Computed values

Formula  Symmetry  System  Functional  Remark  Result  measured
Cd₂Pb₂SeS₃  I4/mmm  -  LDA  -  density of states within about 0.4 eV of the Fermi level 0.154 states/eV per atom  -
Ni3Sn4  C2/m  -  LDA  -  lattice constant a 12.02 Å; lattice constant b 3.994 Å; lattice constant c 5.140 Å; density 9.079 g/cm³; mean distance to the nearest neighbour 2.548 Å; β of the conventional cell 105.3 °  a = 12.214, b = 4.06, c = 5.219 Å (diffraction, on the paper's own axes), density 8.65 g/cm³ (298 K)
gold sesquioxide (Au₂O₃)  Fdd2  (010) surface, thickness t = 13.0 Å  PBE  -  ionization energy 6.55 eV  -
(010)-oriented InSc₂N₃ surface  Immm  thickness t = 6.9 Å  HSE06  -  ionization energy 4.50 eV  -
Hg₅Mg₃Cd₂S₈TeSe  Pm  -  PBEsol  -  density 5.703 g/cm³; mean distance to the nearest neighbour 2.511 Å; lattice constant a 7.193 Å; lattice constant b 4.176 Å; lattice constant c 17.28 Å; β of the conventional cell 98.25 °  -
(110)-oriented bcc indium metal surface  -  thickness t = 10.5 Å  PET-OMat-S (machine-learned potential)  -  surface energy 0.27 J/m2  In (I4/mmm): mean surface energy 0.63 J/m² (generally measured just below melting point)
3R-moly disulfide  R3m  -  GFN1-xTB (tight binding)  doubtful: it relaxed to a cell whose proportions differ from the given one's by over 8%  volume 17.8 Å³/atom  volume 17.68 Å³/atom (diffraction)
Ni₁₂Fe₃Mn  P4/mmm  cobalt substitutional on nickel (site 2 of 5), x_Co = 8.33%  r2SCAN  -  density of states within about 0.4 eV of the Fermi level 0.569 states/eV per atom; spin polarisation near the Fermi level -46.51 %; net spin moment of the cell 21.96 μB; largest spin moment on one atom 3.368 μB  -
In2GaAs3  Cm  -  r2SCAN  -  lattice constant a 7.307 Å; lattice constant b 12.63 Å; lattice constant c 4.205 Å; density 5.483 g/cm³; mean distance to the nearest neighbour 2.519 Å; mean distance from In to its 4 nearest neighbours 2.635 Å  -
BiSbS₂I₂  Pmn2₁  2D sheet, 2 layers thick  PBE+D4  -  mean electron mass 0.30 m_e  -
GeSiC2  R3m  -  SCAN  doubtful: it includes the strain energy of another functional's geometry  energy of formation 0.30 eV/atom  -
TaW  Cmmm  (010) surface, 9.3 Å film  EAM (force field)  -  surface energy 2.26 J/m2  -